Calculated properties

Crystal; Space group; System; Method; Remark; Result; experiment
calcium chromite spinel; -; spins alternating (001) planes; LDA+U; -; largest on-site spin moment 2.780 μ_B; CaCr2O4 (Pnma): ordered moment 2.88 μB (for Cr, 1.5 K, neutron powder diffraction)
Li3Ni4NbO8; C2/m; -; PBE+U; -; largest on-site spin moment 1.760 μ_B; -
CaAgVF6; P-31c; -; PBE+U; -; largest on-site spin moment 1.890 μ_B; -
MnCoOS; Cm; +2% uniaxial strain along [010]; HSEsol; -; largest on-site spin moment 4.438 μ_B; -
Mo2MnB2; P4/mbm; -; PBE; -; largest on-site spin moment 2.040 μ_B; -
Gd2AuGa6Si4; R-3m; -; PBE+U; -; largest on-site spin moment 6.930 μ_B; -
MnZnF4; Cmmm; -; PBE+U; -; largest on-site spin moment 4.587 μ_B; -
half-Heusler HoPtBi; -; -; r2SCAN; -; largest on-site spin moment 3.623 μ_B; -
TiNbO4; Pca21; -1.2% biaxial strain in the (100) plane; PBEsol; -; largest on-site spin moment 0.364 μ_B; -
Nb3Co3Ge2Si; P-62m; -; PBEsol; doubtful; largest on-site spin moment 0.414 μ_B; -
manganese(III) chloride (MnCl3); -; isolated sheet; LDA+U; -; largest on-site spin moment 4.511 μ_B; -
NiIBr; -; sheet, +1% biaxial strain in its plane; r2SCAN; -; largest on-site spin moment 1.466 μ_B; -
NaCa3VO6; R-3c; -; PBE+U; -; largest on-site spin moment 0.000 μ_B; -
MnTe2; Pa-3; -; HSE06; -; largest on-site spin moment 4.086 μ_B; ordered moment 5 μB (pyrite, for Mn)
MnGe3S2Se2; Imm2; -1.5% biaxial strain in the (001) plane; LDA; -; largest on-site spin moment 4.690 μ_B; -
Ta2Co3Ga; P63/mmc; -; PBE; -; largest on-site spin moment 0.000 μ_B; -
BaCaRu2O6; I-42m; on the lattice of SrCaRu2O6; HSE06; -; largest on-site spin moment 1.411 μ_B; -
Sr2NiTeO6; I4/m; -; PBE; not the ground state; largest on-site spin moment 1.525 μ_B; -
Ca3MgCrO6; C2/c; -; r2SCAN; -; largest on-site spin moment 1.970 μ_B; -
K2CuNiF6; P4mm; -; PBE+U; -; largest on-site spin moment 1.850 μ_B; -
CdI2-type iron(II) iodide; -; -1.5% biaxial strain in the (0001) plane; rev-vdW-DF2; -; "largest on-site spin moment 3.327 μ_B; elastic strain energy 2.679 meV per atom; avg. in-plane stress (+ = tension) -1.061 GPa"; unstrained FeI2 (P-3m1): ordered moment 3.7 μB (for Fe)
NaGdO2; I41/amd; +3% biaxial strain in the (001) plane; LDA+U; -; largest on-site spin moment 6.862 μ_B; -
YFe10Ge2; Immm; -; PBE; -; largest on-site spin moment 2.470 μ_B; -
lead nickel tungstate (Pb2NiWO6); Fm-3m; +2% uniaxial strain along [001], other dimensions held; HSE06; -; largest on-site spin moment 1.751 μ_B; -